At the r2SCAN level, Cd at the Pd position (CdPd) (9-fold site) in BaPd5Ga2 (No. 71) (on 1 of 20 sublattice sites) shows a cell length a of 4.060 Å, a cell parameter along the b axis of 7.189 Å, a c-axis length of 10.30 Å, an average bond length at the dopant site (9 nearest neighbors) of 2.860 Å and a relative variation of the volume per atom of 1.391 %.
At the r2SCAN level, LaOH (R-3m) shows a cell length a of 4.040 Å and a c-axis length of 20.03 Å.
According to r2SCAN, CuCd2GaS4 (No. 8) has a cell length a of 14.67 Å, a cell parameter along the b axis of 3.924 Å and a c-axis length of 6.799 Å.
According to r2SCAN, Sc2In2GaN5 (No. 12) has a cell length a of 10.63 Å, a cell parameter along the b axis of 3.200 Å, a c-axis length of 7.790 Å, a volumetric mass density of 6.621 g cm⁻³, an average nearest-neighbor distance ⟨dNN⟩ of 2.207 Å and a β (conventional cell) of 119.6 deg.
According to r2SCAN, Nb at the Hf position (NbHf) in Ba3ScHf2O9 (No. 164) (on 1 of 4 sublattice sites) has a cell length a of 5.883 Å, a c-axis length of 7.216 Å, an average bond length at the dopant site (6 nearest neighbors) of 2.005 Å and a relative variation of the volume per atom of -1.372 %.
According to PBEsol, Li at the Ge position (LiGe) (site 2 of 4) in Sn3Ge4S3Se4 (No. 8) (on 1 of 12 sublattice sites) has a cell length a of 7.020 Å, a cell parameter along the b axis of 3.943 Å, a c-axis length of 22.89 Å, an average bond length at the dopant site (6 nearest neighbors) of 2.804 Å and a relative variation of the volume per atom of -0.946 %.
At the r2SCAN level, HfZr2Pt4Sb4 (No. 42) shows a cell length a of 9.010 Å, a cell parameter along the b axis of 9.011 Å and a c-axis length of 12.53 Å.
According to PBEsol, Cd at the Zn position (CdZn) in SrZnGa (No. 194) (on 1 of 8 sublattice sites) (remark: doubtful: the k-mesh, or the interpolation on it, may be too coarse) has a cell length a of 4.574 Å and a c-axis length of 7.940 Å.
According to r2SCAN, CaRu6P4 (No. 187) has a cell length a of 6.946 Å and a c-axis length of 3.663 Å.
In the lab, YGe (Cmcm) shows a = 4.262, b = 10.694, c = 3.941 Å (powder, diffraction, on the paper's own axes). According to r2SCAN, CrB-type YGe has a cell length a of 4.286 Å, a cell parameter along the b axis of 10.73 Å, a c-axis length of 3.954 Å, a volumetric mass density of 5.901 g cm⁻³, an average nearest-neighbor distance ⟨dNN⟩ of 2.828 Å and a minimum nearest-neighbour distance of 2.685 Å.
At the r2SCAN level, Cd at the Li position (CdLi) in antifluorite Li2O (2.5% Cd doping) shows a cell length a of 4.645 Å, an average bond length at the dopant site (4 nearest neighbors) of 2.272 Å and a relative variation of the volume per atom of 4.842 %.
At the r2SCAN level, CaCuAs (No. 109) shows a cell length a of 4.110 Å and a c-axis length of 14.30 Å.
At the r2SCAN level, Mn at the Cu position (MnCu) (next to 1 Al and 7 Zn) in Cu6Zn5Al (No. 12) (on 1 of 18 sublattice sites) shows a cell length a of 4.157 Å, a cell parameter along the b axis of 12.48 Å, a c-axis length of 5.835 Å, an average bond length at the dopant site (8 nearest neighbors) of 2.617 Å and a relative variation of the volume per atom of 0.885 %.
According to r2SCAN, Sn3SeTe2 (No. 164) has a cell length a of 4.427 Å, a c-axis length of 10.80 Å, a volumetric mass density of 6.254 g cm⁻³, an average nearest-neighbor distance ⟨dNN⟩ of 3.105 Å and a minimum nearest-neighbour distance of 3.039 Å.
According to r2SCAN, La at the Ba position (LaBa) in BaPt2Zn2 (No. 139) (on 1 of 5 sublattice sites) has a cell length a of 4.292 Å, a c-axis length of 11.17 Å, an average bond length at the dopant site (16 nearest neighbors) of 3.403 Å and a relative variation of the volume per atom of -1.488 %.
As measured, Cu2HgSnS4 (I-42m) has a = 5.575 Å (tetragonal). According to r2SCAN, Cu2HgSnS4 (I-42m) has a cell length a of 5.588 Å and a c-axis length of 10.93 Å.